AlScCu₂O₄ (R3̄m), 1 + 1 superlattice
functional: DFT (PBEsol)
cell volume per atom: 11.3 Å³/atom

Cu₂MoTi₃ (P4/mmm)
functional: DFT (PBEsol)
cell volume per atom: 14.5 Å³/atom

NiMnPdCo (P3m1), 3 + 3 superlattice
functional: DFT (r2SCAN)
remark: doubtful
cell volume per atom: 12.8 Å³/atom

MoRh2Al3 (P4/mmm)
functional: DFT (PBEsol)
cell volume per atom: 13.7 Å³/atom

CaNiSnGe2 (I4mm)
functional: PET-OMat-S (machine-learned potential)
cell volume per atom: 20.5 Å³/atom

RaN₂ (C2/c)
functional: DFT (r2SCAN)
cell volume per atom: 20.2 Å³/atom

ZrHfSiGeSe₈ (I4̄), 1 + 1 superlattice
functional: DFT (r2SCAN)
cell volume per atom: 22.5 Å³/atom

SnPtBaGe₂ (I4mm)
functional: HISS
cell volume per atom: 23.0 Å³/atom

hcp Pd (P6₃/mmc)
functional: DFT (r2SCAN)
cell volume per atom: 15.0 Å³/atom
measured: Pd (Fm-3m): volume = 14.71 Å³/atom (diffraction)

InAlAg₂Se₄ (P2₁), 2 + 2 superlattice
functional: DFT (PBEsol)
cell volume per atom: 25.9 Å³/atom

Sc4CuAuZnAl (P3m1), 3 + 3 superlattice
functional: DFT (r2SCAN)
cell volume per atom: 18.7 Å³/atom

AlSb (P4₂/mnm)
functional: DFT (PBEsol)
cell volume per atom: 30.6 Å³/atom
measured: AlSb (F-43m): volume = 28.86 Å³/atom (diffraction)

Y₂CS (R3m)
functional: DFT (PBEsol)
cell volume per atom: 18.5 Å³/atom

Co₂RhIrMo₄ (P4/mmm), 1 + 1 superlattice
functional: DFT (PBEsol)
cell volume per atom: 13.5 Å³/atom

AuTa₃ (P4/mmm)
functional: DFT (PBEsol)
cell volume per atom: 17.4 Å³/atom
measured: AuTa3 (Pm-3n): volume = 17.78 Å³/atom (diffraction)

CrB-type YGe (Cmcm)
functional: optB88-vdW
cell volume per atom: 23.2 Å³/atom

NbWS₄ (P6̄m2)
functional: r²SCAN+D3(BJ)
cell volume per atom: 18.6 Å³/atom

GaAu₂Mg (P6₃/mmc)
functional: DFT (PBEsol)
cell volume per atom: 18.0 Å³/atom
measured: volume = 17.91 Å³/atom (297 K, diffraction)

MgLa2N2 (I4/mmm)
functional: DFT (r2SCAN)
cell volume per atom: 19.4 Å³/atom

Zn₂Au₃Nb (P4/mmm)
functional: MACE-MPA-0 (machine-learned potential)
cell volume per atom: 16.6 Å³/atom

BaSrCaSnO (Pmmm), 1 + 1 superlattice
functional: DFT (PBEsol)
cell volume per atom: 26.8 Å³/atom

SnIn (P4/mmm), 1 + 1 superlattice
functional: DFT (PBEsol)
cell volume per atom: 25.9 Å³/atom

MoBO4 (I-4)
functional: DFT (PBEsol)
cell volume per atom: 14.4 Å³/atom

AuAg₂ (P3̄m1)
functional: DFT (r2SCAN)
cell volume per atom: 17.4 Å³/atom